{"formula": "BaAcO2I", "sg": "I4mm", "xc": "PBEsol", "volume [Å³ per atom]": 26.2}
{"formula": "Ti2Ga", "sg": "Cmcm", "xc": "PET-MAD-S 1.6 (machine-learned potential)", "volume [Å³ per atom]": 16.1, "experimental value": "Ti2Ga (P63/mmc): volume 16.15 Å³/atom (diffraction)"}
{"formula": "hexagonal Ti6InSn2", "sg": "#189", "xc": "OFR2", "volume [Å³ per atom]": 18.7}
{"formula": "rhombohedral V2MoN3", "sg": "#155", "xc": "HSE06", "volume [Å³ per atom]": 8.8}
{"formula": "orthorhombic ordered LaIn0.5Ga1.5Al2", "sg": "#38", "case": "uniaxially strained by -1.6% along [001]", "xc": "HSE12s", "volume [Å³ per atom]": 21.3}
{"formula": "tetragonal ordered Mg0.2Zn0.8Se", "sg": "#119", "xc": "r2SCAN", "volume [Å³ per atom]": 23.4}
{"formula": "rhombohedral ordered Sc0.5Al0.5N", "sg": "#160", "case": "pressurized to 12 GPa", "xc": "r2SCAN", "volume [Å³ per atom]": 11.7}
{"formula": "Rb2AuCl", "sg": "Cmcm", "case": "+2.4% uniaxial strain along [010]", "xc": "PET-OMAD-S (machine-learned potential)", "volume [Å³ per atom]": 36.0}
{"formula": "orthorhombic Sc2Ni2Si", "sg": "#71", "xc": "PBEsol", "volume [Å³ per atom]": 15.0}
{"formula": "triclinic H3BOF4", "sg": "#2", "case": "pressurized to 6 GPa", "xc": "HSE06+D3(BJ)", "volume [Å³ per atom]": 7.6, "experimental value": "H3BOF4 (P-1) at ambient pressure: volume 9.84 Å³/atom (diffraction)"}
{"formula": "tetragonal MgTl2SiSe4", "sg": "#121", "xc": "LDA", "volume [Å³ per atom]": 24.5}
{"formula": "cubic CoPd7", "sg": "#225", "xc": "SOGGA", "volume [Å³ per atom]": 14.0}
{"formula": "cubic LiYPtSi", "sg": "#216", "xc": "LDA", "volume [Å³ per atom]": 15.9}
{"formula": "tetragonal BaPbF4", "sg": "#123", "xc": "r2SCAN+rVV10", "volume [Å³ per atom]": 18.2}
{"formula": "trigonal InGaBP3", "sg": "#156", "xc": "r2SCAN", "volume [Å³ per atom]": 19.1}
{"formula": "orthorhombic LiMgGaO3", "sg": "#44", "xc": "r2SCAN", "volume [Å³ per atom]": 8.8}
{"formula": "tetragonal Nb3Pt4", "sg": "#139", "xc": "r2SCAN", "volume [Å³ per atom]": 16.6}
{"formula": "YTaO4", "sg": "Cmc21", "xc": "SevenNet-l3i5 (machine-learned potential)", "volume [Å³ per atom]": 13.6, "experimental value": "YTaO4 (P2/c): volume 12.25 Å³/atom (diffraction)"}
{"formula": "tetragonal ordered AlP0.5Sb0.5", "sg": "#115", "case": "biaxially strained by +2% in the (110) plane", "xc": "r2SCAN", "volume [Å³ per atom]": 25.2}
{"formula": "tetragonal Cs2CdO2", "sg": "#139", "xc": "TM", "volume [Å³ per atom]": 27.7}
{"formula": "hexagonal BaCaCO3F2", "sg": "#194", "xc": "r2SCAN+D4", "volume [Å³ per atom]": 13.3}
{"formula": "tetragonal Mg2PtRhCu4", "sg": "#139", "xc": "rMS-RPBEl", "volume [Å³ per atom]": 13.5}
{"formula": "tetragonal BaZn2InSn", "sg": "#119", "xc": "HSE06", "volume [Å³ per atom]": 25.6}
{"formula": "AuBiOSe", "sg": "Cmme", "xc": "PBEsol", "volume [Å³ per atom]": 19.1}